Computed values

Calculations on WAs2 [Cmc21] with GGA-PBEsol yield a cell volume per atom of 16.8 A^3/atom.

Experiment gives Cr2As (P4/nmm) a volume of 13.64 Å³/atom (diffraction). Calculations on Cr2As [Fm-3m] with GGA-PBEsol (remark: not the ground state) yield a cell volume per atom of 14.7 A^3/atom.

With GAM, we obtain for Pd6In2SnSb [P-6m2] a cell volume per atom of 20.0 A^3/atom.

Calculations on U3ReO12 [Im-3m] with GGA-PBEsol yield a cell volume per atom of 16.6 A^3/atom.

Calculations on CoSnBr6 [R-3] with r²SCAN yield a cell volume per atom of 27.6 A^3/atom.

With rev-vdW-DF2, we obtain for Ag4Ga4Se7Te [P3m1] a cell volume per atom of 25.8 A^3/atom.

With MACE-MPA-0 (machine-learned potential), we obtain for VNi [P4/mmm] ([001] axis strained uniaxially by -0.5%) a cell volume per atom of 12.0 A^3/atom.

With Stillinger-Weber (force field), we obtain for Hg5S2Te3 [I-4m2] a cell volume per atom of 30.0 A^3/atom.

With BEEF-vdW, we obtain for RuCuAl2 [P4/mmm] a cell volume per atom of 13.6 A^3/atom.

Calculations on Zn2Hg3S2Te3 [Imm2] (at a pressure of 6 GPa) with PET-OMAD-S (machine-learned potential) yield a cell volume per atom of 21.0 A^3/atom.

With rev-vdW-DF2, we obtain for SbN9 [R-3] (at a pressure of 1 GPa) a cell volume per atom of 13.6 A^3/atom.

Calculations on Rb3CoH6 [Fm-3m] (+2.4% (111) biaxial strain) with HSE yield a cell volume per atom of 16.1 A^3/atom.

With GGA-PBEsol, we obtain for Ti6MnCo [Fmmm] a cell volume per atom of 14.5 A^3/atom.

Calculations on ordered Cd0.8Zn0.2Se [I-4] (-3.6% (001) biaxial strain) with Stillinger-Weber (force field) yield a cell volume per atom of 25.5 A^3/atom.

With rVV10, we obtain for C6H8P2O4 [P21/c] a cell volume per atom of 11.7 A^3/atom.

When unstrained YCo5 (P6/mmm) is measured, the volume is 13.88 Å³/atom (diffraction). Calculations on CaCu5-type YCo5 ([11-20] axis strained uniaxially by -1%) with GGA-PBEsol yield a cell volume per atom of 13.1 A^3/atom.